Simulation summary

Calculations on the neutral Te vacancy in hexagonal bismuth telluride chloride (BiTeCl) (P63mc, #186) (+1.6% biaxial strain in the (0001) plane of the ordered structure, 24-atom supercell) with DFT-HSE06 (remark: doubtful) yield a calculated widest gap near the Fermi level of 1.146 eV. In the lab, undoped BiTeCl (polar hexagonal layered, P63mc) shows a band gap of 0.7 eV (optical spectroscopy).

Calculations on neutral antisite Pb on the Ba sublattice in tetragonal Ba2O6PbTi (P4mm, #99) (supercell of 40 atoms) with DFT-HSE06 yield a calculated widest gap near the Fermi level of 2.306 eV and a calculated gap between filled and empty levels of 2.306 eV.